PBEsol gives tetragonal YRu2P2 (yttrium ruthenium phosphide) (#139) a volume of 15.2 Å³ per atom. r2SCAN gives hexagonal RbAu intermetallic (#194) a volume of 37.5 Å³ per atom. In experiments on RbAu (Pm-3m), the volume is 34.64 Å³/atom (diffraction). r2SCAN gives AcPtSb (F-43m) a volume of 29.0 Å³ per atom. r²SCAN+rVV10 predicts that rhombohedral NaHfSeS (#166) has a volume of 20.4 Å³ per atom.